Q: What does MACE-MPA-0 (machine-learned potential) give for Ta3SnO6 [P6_3/mcm] (remark: without LO-TO splitting)?
A: The top zone-centre optical mode is 565 cm^-1.

Q: What does LDA give for KTaO3 [Pnma]?
A: The volume per atom is 14.4 Å^3/atom.
In the lab, KTaO3 (Pm-3m) shows a volume of 12.69 Å³/atom (298 K, diffraction).

Q: What does MACE-MPA-0 (machine-learned potential) give for Li4TaBiV2O12 [R3]?
A: The volume per atom is 10.6 Å^3/atom.

Q: What does LDA give for Ag6InSn [P4/mmm]?
A: The average DOS within approximately ±0.2 eV of the Fermi level is 0.251 states/eV per atom.

Task: estimate the PBE result for In2Ga2AlSb5 [R3m] (+1.5% biaxial strain in the (0001) plane) (remark: without LO-TO splitting).
Answer: top zone-centre optical mode 296 cm^-1

Q: What does PBE0@PBE give for Mg2ZnO3 [Immm] (+3% biaxial strain in the (001) plane)?
A: The theoretical Eg (direct) is 5.399 eV.

Task: estimate the r2SCAN result for hafnium germanate [Pmn2_1] (remark: doubtful: it includes the strain energy of another functional's geometry).
Answer: enthalpy of formation -2.82 eV per atom

Task: estimate the r2SCAN result for tungsten mononitride [P6_3mc] (on the lattice of NbN).
Answer: average DOS within approximately ±0.2 eV of the Fermi level 0.802 states/eV per atom and ⟨vF⟩ 3.054 10⁵ m/s

Task: estimate the MACE-MPA-0 (machine-learned potential) result for MoCo2 [Fd-3m].
Answer: isotropic aggregate VP 5.688 km/s, transverse elastic wave velocity in the polycrystal 3.052 km/s and Debye temperature from elastic constants 442.8 K

Q: What does r2SCAN give for Ca6MgTl [R-3m]?
A: The volume per atom is 34.5 Å^3/atom.

Q: What does LAK give for Ti2SiGe [Pmmm]?
A: The theoretical E_gap is 0.00 eV.

Task: estimate the revTPSS result for sodium chromite [C2/m] (at 8 GPa).
Answer: magnetic moment per atom 0.00 Bohr magnetons per atom